Computed values

Formula  Symmetry  System  experiment  Method  Remark  Result
germanium dioxide  #181  -  GeO2 (P42/mnm): volume = 9.26 Å³/atom (diffraction)  GGA-PBEsol  -  volume 16.4 Å3/atom
TaW₆  #12  -  -  GGA-PBEsol  -  minimum distance between any two atoms 2.720 Å
ordered AlSe₀.₅S₀.₅  #187  Sb atom occupying a Se lattice site, 1-in-8 doping, with -2.25% equibiaxial strain parallel to (0001)  -  PBE+D3  doubtful: the moment doesn't fit the electron count, so bands are partly filled on this k-mesh  total magnetic moment per cell 0.556 μ_B; largest on-site spin moment 0.137 μ_B
epsilon-tantalum nitride (101̄0)  #189  15.1 Å thick  -  GGA-PBEsol  -  density of states within about 0.2 eV of the Fermi energy 0.370 states/eV per atom
hafnium silicate (110)  #216  11.7 Å thick  -  GGA-PBE  -  CBM depth below vacuum 4.71 eV
alpha-germanium selenide  #62  free-standing 2D crystal, 1-layer  GeSe (Pnma): band gap = 1.26 eV (nanostructure, 4 layers, diffuse reflectance)  LDA  -  theoretical VBM–CBM gap 1.08 eV
KLiSnN2  P-4m2  In substituting for Sn, 25% In  -  r²SCAN  -  cell parameter a 3.740 Å; unit cell dimension c 6.216 Å; mean dopant–neighbour distance over the 4 closest atoms 2.158 Å; change in cell volume per atom 1.416 %
delta1-molybdenum mononitride (112̄0)  -  8.6 Å thick  -  r²SCAN  -  density of states within about 0.2 eV of the Fermi energy 0.532 states/eV per atom
lead bromide  #166  free-standing 2D crystal, 1-layer  -  rev-vdW-DF2  -  heat of formation -1.07 eV/atom
ZrSe2  Pca21  (100) surface, 10.0 Å film  -  GGA-PBE  doubtful: it includes the strain energy of another functional's geometry  surface energy σ 0.72 J/m^2
L12 NbZn₃  -  neutral Nb vacancy, in the zinc-rich limit, using a cell of 32 atoms  -  LDA  doubtful: it includes the strain energy of another functional's geometry  defect formation enthalpy ΔH_f 1.68 eV
NbWB₂ (010)  #38  9.6 Å thick  -  GGA-PBEsol  -  WF 4.50 eV
Li₃Cl₂I (110)  #139  8.2 Å thick  -  r²SCAN  -  surface energy σ 0.05 J/m^2
hafnium carbide  -  slab cut parallel to the (110) plane, ca. 10 Å thick, outermost carbon exchanged for nitrogen  -  LDA  -  nearest-neighbor distance averaged over all atoms 2.181 Å; distance between the outermost atomic planes 7.813 Å; first-neighbor distance from a substitutional site to the film's host atoms 2.173 Å
WAsBr  #186  free-standing 2D crystal, 1-layer  -  PBE0@PBE  doubtful  CBM depth below vacuum 4.42 eV
ordered W₀.₅Mo₀.₅S₂  #59  free-standing 2D crystal, number of layers: 2  -  PBE+D3(BJ)  -  IP 5.34 eV